MoSeTe (#187) (P-6m2 atomic arrangement with 7% mixed pairs) was studied in rev-vdW-DF2, where its D<sub>calc</sub> equals 7.327 g/cc, its average distance from each atom to its closest neighbor equals 2.624 Å, its a-axis lattice constant equals 3.417 Å and its lattice constant c equals 27.12 Å.
ZrNbCSi (R3m) was studied in r2SCAN, where its D<sub>calc</sub> equals 6.162 g/cc, its average distance from each atom to its closest neighbor equals 2.360 Å and its a-axis lattice constant equals 3.280 Å.
Within r2SCAN, Al<sub>2</sub>O<sub>2</sub>Te (#139) is found to have a D<sub>calc</sub> of 5.142 g/cc, an average distance from each atom to its closest neighbor of 2.176 Å, an a-axis lattice constant of 3.481 Å, a lattice constant c of 11.38 Å and an average nearest-neighbor distance at the 4-coordinate Al site of 1.922 Å.
VSbCl (#156) was studied in PBE+D3(BJ) (remark: not the ground state), where its D<sub>calc</sub> equals 5.623 g/cc, its average distance from each atom to its closest neighbor equals 2.510 Å, its a-axis lattice constant equals 3.199 Å, its lattice constant c equals 6.937 Å and its average nearest-neighbor distance at the 3-coordinate V site equals 2.367 Å.
Ni<sub>6</sub>NbTa (#123) was studied in PBE, where its D<sub>calc</sub> equals 10.39 g/cc, its average distance from each atom to its closest neighbor equals 2.600 Å, its a-axis lattice constant equals 3.682 Å, its lattice constant c equals 7.380 Å and its average nearest-neighbor distance at the 12-coordinate Ni site equals 2.605 Å.
Within PBEsol, Sn4SSe2Te (Cm) is found to have a D<sub>calc</sub> of 6.151 g/cc, an average distance from each atom to its closest neighbor of 2.923 Å, an a-axis lattice constant of 14.05 Å, a lattice constant b of 4.236 Å, a lattice constant c of 7.290 Å and a lattice angle β of the conventional cell of 99.58 deg.
Within r2SCAN, Sn<sub>4</sub>Ag<sub>3</sub>Au (#51) is found to have a D<sub>calc</sub> of 8.938 g/cc, an average distance from each atom to its closest neighbor of 2.835 Å, an a-axis lattice constant of 5.579 Å, a lattice constant b of 4.436 Å, a lattice constant c of 14.94 Å and an average nearest-neighbor distance at the 8-coordinate Ag site of 2.864 Å.
Within PBE, Heusler LuCu2In (Fm-3m) is found to have a D<sub>calc</sub> of 9.748 g/cc, an average distance from each atom to its closest neighbor of 2.846 Å, an a-axis lattice constant of 6.574 Å and an average nearest-neighbor distance at the 8-coordinate Lu site of 2.846 Å. Experiment gives it a = 6.509 Å (diffraction).
Within PBEsol, Bi<sub>2</sub>Mg<sub>2</sub>Ba (#164) is found to have a D<sub>calc</sub> of 5.987 g/cc, an average distance from each atom to its closest neighbor of 3.072 Å, an a-axis lattice constant of 4.858 Å, a lattice constant c of 8.196 Å and an average nearest-neighbor distance at the 6-coordinate Ba site of 3.534 Å. Measurements on it find a density of 5.95 g/cm³ (Al2CaSi2 type, X-ray density) and a = 4.86, c = 8.22 Å (Al2CaSi2 type, X-ray diffraction).
PbSi<sub>2</sub>CGe<sub>2</sub> (#156) was studied in PBE, where its D<sub>calc</sub> equals 6.076 g/cc, its average distance from each atom to its closest neighbor equals 2.289 Å, its a-axis lattice constant equals 3.226 Å, its lattice constant c equals 12.76 Å and its first-shell ⟨d⟩ at the Pb site equals 2.589 Å.
Within PBE, NaTl (Fd-3m) (+1% biaxial strain in the (110) plane) is found to have a D<sub>calc</sub> of 6.559 g/cc, an average distance from each atom to its closest neighbor of 3.324 Å, a shortest Tl–X distance (X in the first shell) of 3.322 Å, a longest center-to-vertex distance in the Tl coordination polyhedron of 3.365 Å and a lattice strain perpendicular to the (110) planes of -0.629 %.
Within PBE, MgZnTe2 (Pmc21) is found to have a D<sub>calc</sub> of 4.472 g/cc, an average distance from each atom to its closest neighbor of 2.714 Å, an a-axis lattice constant of 4.469 Å, a lattice constant b of 7.793 Å, a lattice constant c of 7.354 Å and an average nearest-neighbor distance at the 4-coordinate Te site of 2.751 Å.
Zn<sub>4</sub>Mn<sub>3</sub>W (#123) was studied in PBEsol, where its D<sub>calc</sub> equals 9.543 g/cc, its average distance from each atom to its closest neighbor equals 2.553 Å, its a-axis lattice constant equals 6.190 Å, its lattice constant c equals 2.771 Å and its average nearest-neighbor distance at the 8-coordinate W site equals 2.667 Å.
Within PBEsol, L21 AlFe<sub>2</sub>Ta is found to have a D<sub>calc</sub> of 10.63 g/cc, an average distance from each atom to its closest neighbor of 2.531 Å, an a-axis lattice constant of 5.846 Å and an average nearest-neighbor distance at the 8-coordinate Ta site of 2.531 Å.
Cr<sub>3</sub>PO<sub>7</sub> (#160) was studied in PBE, where its D<sub>calc</sub> equals 3.863 g/cc, its average distance from each atom to its closest neighbor equals 1.733 Å, its a-axis lattice constant equals 8.072 Å, its lattice constant c equals 6.831 Å and its average nearest-neighbor distance at the 4-coordinate Cr site equals 1.917 Å.
Within rev-vdW-DF2, Cr<sub>2</sub>PBr<sub>2</sub>I (#25) (AFM, alternating (010) planes) is found to have a D<sub>calc</sub> of 4.907 g/cc and an average distance from each atom to its closest neighbor of 2.492 Å.
Within PBE, rutile VO2 (P42/mnm) is found to have a D<sub>calc</sub> of 4.620 g/cc, an average distance from each atom to its closest neighbor of 1.922 Å, an a-axis lattice constant of 4.584 Å, a lattice constant c of 2.838 Å and an average nearest-neighbor distance at the 6-coordinate V site of 1.930 Å. When it is measured, the density is 4.65 g/cm³ (C4 (rutile type)) and a = 4.54 Å (rutile, X-ray diffraction).
NbHf<sub>2</sub>TiO<sub>8</sub> (#35) was studied in PBEsol, where its D<sub>calc</sub> equals 7.389 g/cc, its average distance from each atom to its closest neighbor equals 2.007 Å, its a-axis lattice constant equals 6.696 Å, its lattice constant b equals 6.747 Å, its lattice constant c equals 6.225 Å and its average nearest-neighbor distance at the 6-coordinate Ti site equals 2.006 Å.
SnRuSr<sub>2</sub>O<sub>6</sub> (#124) was studied in PBEsol, where its D<sub>calc</sub> equals 6.446 g/cc, its average distance from each atom to its closest neighbor equals 2.110 Å, its a-axis lattice constant equals 5.608 Å and its lattice constant c equals 8.043 Å.
Within PBEsol, Pd<sub>2</sub>Pt<sub>2</sub>GeSi<sub>3</sub> (#6) is found to have a D<sub>calc</sub> of 10.47 g/cc, an average distance from each atom to its closest neighbor of 2.437 Å, an a-axis lattice constant of 5.595 Å, a lattice constant b of 3.572 Å, a lattice constant c of 6.030 Å and a lattice angle β of the conventional cell of 90.04 deg.
Within PBE, ScH<sub>2</sub>F (#123) is found to have a D<sub>calc</sub> of 1.778 g/cc, an average distance from each atom to its closest neighbor of 1.969 Å, an a-axis lattice constant of 3.901 Å, a lattice constant c of 4.050 Å and an average nearest-neighbor distance at the 4-coordinate Sc site of 1.951 Å.
ZrCaB<sub>4</sub>C<sub>4</sub> (#83) was studied in PBEsol, where its D<sub>calc</sub> equals 3.918 g/cc, its average distance from each atom to its closest neighbor equals 1.730 Å, its a-axis lattice constant equals 5.311 Å, its lattice constant c equals 3.345 Å and its average nearest-neighbor distance at the 16-coordinate Zr site equals 2.612 Å.
Within r2SCAN+D3(BJ), tetrabromogermane (#215) (biaxially strained by +3% in the (001) plane) is found to have a D<sub>calc</sub> of 3.470 g/cc, an average distance from each atom to its closest neighbor of 2.282 Å, a shortest Ge–X distance (X in the first shell) of 2.282 Å, a longest center-to-vertex distance in the Ge coordination polyhedron of 2.282 Å and a lattice strain perpendicular to the (001) planes of -0.888 %.
Mn<sub>3</sub>HgTe<sub>4</sub> (#164) (AFM, alternating (10-10) planes) was studied in PBE, where its D<sub>calc</sub> equals 7.025 g/cc and its average distance from each atom to its closest neighbor equals 2.820 Å.
Within PBE, WZrN<sub>2</sub> (#156) is found to have a D<sub>calc</sub> of 11.23 g/cc, an average distance from each atom to its closest neighbor of 2.225 Å, an a-axis lattice constant of 2.960 Å, a lattice constant c of 23.61 Å and an average nearest-neighbor distance at the 6-coordinate Zr site of 2.318 Å.
Within rev-vdW-DF2, CuCdO<sub>2</sub> (#123) is found to have a D<sub>calc</sub> of 7.383 g/cc, an average distance from each atom to its closest neighbor of 2.071 Å, an a-axis lattice constant of 3.864 Å, a lattice constant c of 3.132 Å and an average nearest-neighbor distance at the 4-coordinate Cu site of 1.932 Å.
Cd3Hg3S4Se2 (P3m1) was studied in PBE, where its D<sub>calc</sub> equals 6.102 g/cc, its average distance from each atom to its closest neighbor equals 2.601 Å, its a-axis lattice constant equals 4.284 Å, its lattice constant c equals 20.98 Å and its average nearest-neighbor distance at the 4-coordinate Hg site equals 2.633 Å.
Within PBEsol, CdAg (#227) is found to have a D<sub>calc</sub> of 10.04 g/cc, an average distance from each atom to its closest neighbor of 2.871 Å, an a-axis lattice constant of 6.631 Å and an average nearest-neighbor distance at the 8-coordinate Ag site of 2.871 Å.
Within PBE, Hf<sub>4</sub>NiCo<sub>3</sub> (#229) is found to have a D<sub>calc</sub> of 12.37 g/cc, an average distance from each atom to its closest neighbor of 2.746 Å, an a-axis lattice constant of 6.341 Å and an average nearest-neighbor distance at the 8-coordinate Hf site of 2.746 Å.
half-Heusler YNiBi (F-43m) was studied in PBEsol, where its D<sub>calc</sub> equals 9.078 g/cc, its average distance from each atom to its closest neighbor equals 2.767 Å, its a-axis lattice constant equals 6.390 Å and its average nearest-neighbor distance at the 8-coordinate Ni site equals 2.767 Å. When it is measured, a = 6.412 Å (polycrystal).
Co<sub>7</sub>Nb<sub>3</sub>W<sub>3</sub> (#160) was studied in PBEsol, where its D<sub>calc</sub> equals 12.44 g/cc, its average distance from each atom to its closest neighbor equals 2.482 Å, its a-axis lattice constant equals 4.742 Å, its lattice constant c equals 25.55 Å and its first-shell ⟨d⟩ at the Nb site equals 2.816 Å.
Ge<sub>2</sub>ScGaTe<sub>5</sub> (#160) was studied in rev-vdW-DF2, where its D<sub>calc</sub> equals 5.875 g/cc, its average distance from each atom to its closest neighbor equals 2.827 Å, its a-axis lattice constant equals 4.096 Å and its average nearest-neighbor distance at the 6-coordinate Sc site equals 2.925 Å.